Calculated properties

compound, space group, case, functional, remark, result, measured
Ga4N3Cl3, -, "sheet, -1% uniaxial strain along a shortest lattice vector", LDA, doubtful, ionization potential 6.76 eV, -
hexagonal Sc₂MnSiN₄, P6̄m2, -, SevenNet-l3i5 (machine-learned potential), doubtful: it relaxed to a cell whose proportions differ from the given one's by over 8%, energy of formation -0.83 eV per atom, -
rhombohedral BiIn₃O₆, R3, -, vdW-DF-cx, -, computed band gap 1.70 eV, -
hexagonal GeO₂, -, -, MACE-MPA-0 (machine-learned potential), -, volume 14.4 Å³ per atom, volume = 13.53 Å³/atom (diffraction)
NbSe₂, -, "atomically thin sheet, biaxially strained in plane by +1%", PBEsol, -, "density of states within about 0.2 eV of the Fermi level 0.905 states/eV per atom; energy relative to the unstrained cell 2.171 meV/atom; mean in-plane stress, positive in tension 1.234 N/m", -
Sr2HfNbO6, P4/mmm, +0.75% uniaxial strain along [001], PBE, -, "density of states within about 0.2 eV of the Fermi level 0.278 states/eV per atom; energy relative to the unstrained cell 0.653 meV/atom; uniaxial stress, positive in tension 2.234 GPa", -
PbO, -, "atomically thin sheet, in-plane uniaxial ε = +3%, ⊥ shortest lattice translation", MACE-MPA-0 (machine-learned potential), -, "energy relative to the unstrained cell 0.243 meV/atom; uniaxial stress, positive in tension 0.083 N/m", -
Pb2Si3C3Sn2, R3m, at 4 GPa, LDA, -, density of states within about 0.2 eV of the Fermi level 0.265 states/eV per atom, -
cubic InSe, F4̄3m, -, PBE+D3(BJ), -, density 4.673 g/cm³; mean distance to the nearest neighbour 2.817 Å; lattice constant a 6.506 Å; shortest distance from In to another atom 2.817 Å, InSe (phase not stated): density = 5.55 g/cm³
orthorhombic Pb₃Si₅, Pmm2, under uniaxial strain of -0.5% in the [100] direction, r2SCAN, -, longest distance from Si to its first shell of neighbours 2.667 Å; mean transverse strain 0.170 %, -
orthorhombic CuPH₄, Cmmm, -, LDA, -, energy of formation 0.27 eV per atom, -
tetragonal CSi₉, I4̄, -, PET-OMat-S (machine-learned potential), -, volume 17.9 Å³ per atom, -